Computed values

formula	symmetry	case	measured	theory	remark	result
AgLaO$_{2}$	#166	-	-	optB88-vdW	-	c$_{33}$ 185.7 GPa; c$_{44}$ 7.60 GPa; ν (Hill average) 0.389
GaScBa$_{2}$O$_{4}$F$_{2}$	#139	-	-	hybrid DFT (HSE06)	-	computed smallest direct gap 5.274 eV
Ga$_{3}$B$_{3}$N$_{4}$P$_{2}$	#156	at 3 GPa	-	r2SCAN+rVV10	-	density of states within about 0.4 eV of the Fermi energy 0.235 states/eV per atom
Bi3V3N8	Pm	-	-	DFT (PBE)	-	computed VBM–CBM gap 0.3 eV
Sn$_{2}$Mg$_{5}$O$_{7}$	#12	-	-	DFT (PBEsol)	-	density 4.524 g/cm^3; mean NN distance 2.052 Å; lattice parameter along the a axis 11.01 Å; b 4.214 Å; lattice constant c 7.804 Å; β angle of the conventional unit cell 107.3 °
InGaAl2Sb4	Pm	-	-	PET-OMat-S (machine-learned potential)	without LO-TO splitting	highest-frequency Γ mode without LO–TO splitting 297 1/cm
YGaTe2H2	Pmm2	-	-	DFT (r2SCAN)	doubtful: it includes the strain energy of another functional's geometry	heat of formation -0.4 eV per atom
Pb$_{2}$F$_{2}$ClBr	#99	-3% uniaxial strain along [100]	-	DFT (PBE)	-	computed smallest direct gap 3.048 eV
ReVSe$_{4}$	#187	at 1.5 GPa	-	DFT-LDA	-	density of states within about 0.2 eV of the Fermi energy 0.944 states/eV per atom; highest spin magnetic moment among all atomic sites 0.000 Bohr magnetons
HgMgSeTe	R3m	-	-	DFT (PBEsol)	doubtful: the gap is so narrow that the bands may be crossed or inverted	computed smallest direct gap 0.119 eV
OI-HfO$_{2}$	-	+0.8% biaxial strain in the (001) plane	unstrained HfO2 (Pbca): volume 11.04 Å³/atom (diffraction)	CHGNet 0.3.0 (machine-learned potential)	-	atomic volume 12 Å³/atom
Hg$_{2}$MgSeTe$_{2}$	#156	-	-	revPBE+D3	-	Hill shear modulus 9.11 GPa; Young's modulus (Voigt–Reuss–Hill average) 25.61 GPa; c$_{11}$ 62.41 GPa; c$_{12}$ 42.51 GPa; c$_{13}$ 34.72 GPa; c$_{33}$ 59.76 GPa
VW$_{2}$TiSi$_{4}$	#25	-	-	DFT (PBE)	-	heat of formation -0.2 eV per atom
Co5Pd	P-3m1	-	-	MACE-MPA-0 (machine-learned potential)	-	c$_{44}$ 60.96 GPa; ν (Hill average) 0.316; polycrystalline P-wave velocity 5.581 km/s; speed of sound (shear waves, polycrystal) 2.896 km/s; Debye temperature Θ$_{D}$ from the average sound velocity 423.8 K
VTiSe$_{2}$Te$_{2}$	-	isolated sheet, -1% biaxial strain in its plane	-	DFT (PBE)	doubtful	work function φ 4.6 eV
CoFeF$_{4}$	#65	-2.4% uniaxial strain along [010], other dimensions held	-	DFT (PBE)	doubtful; without LO-TO splitting	highest-frequency Γ mode without LO–TO splitting 459 1/cm
Pb	Fm-3m	-	shear modulus 5.59 GPa (fcc), Young's modulus 15.9 GPa (fcc), C11 49.5 GPa (single crystal), C12 40.9 GPa (fcc, single crystal, 298 K), C44 14 GPa (fcc, single crystal)	PET-OMat-S (machine-learned potential)	-	Hill shear modulus 6.00 GPa; Young's modulus (Voigt–Reuss–Hill average) 17.18 GPa; c$_{11}$ 46.75 GPa; c$_{12}$ 38.50 GPa; c$_{44}$ 7.72 GPa
GeSi5C5Sn	R3	+2% biaxial strain in the (0001) plane	-	DFT (PBE)	-	atomic volume 13 Å³/atom
TaNb2N3	C2/m	at 5 GPa	-	DFT (r2SCAN)	-	atomic volume 11 Å³/atom
Mn$_{2}$Zr	#227	on the lattice of ZrV2	-	DFT (PBEsol)	-	net magnetization 0.6 μB per atom
Al$_{4}$Zn$_{3}$Mg$_{3}$N$_{8}$	#5	+3% uniaxial strain along [010], other dimensions held	-	HSE06@PBE	-	computed VBM–CBM gap 2.9 eV
ScTe	P63mc	-	-	DFT (r2SCAN)	-	density of states within about 0.2 eV of the Fermi energy 1.567 states/eV per atom; average electron speed at the Fermi level 1.657 10⁵ m/s
AlGa$_{3}$N$_{4}$	#38	+1% uniaxial strain along [010]	AlGa3N4 (alloy, P63mc): band gap 3.95 eV (film, 106 nm, 300 K, spectroscopic ellipsometry)	HSE06@PBE	-	computed smallest direct gap 3.486 eV
ZrTe$_{5}$	#63	-	-	PBE+D3(BJ)	-	heat of formation -0.5 eV per atom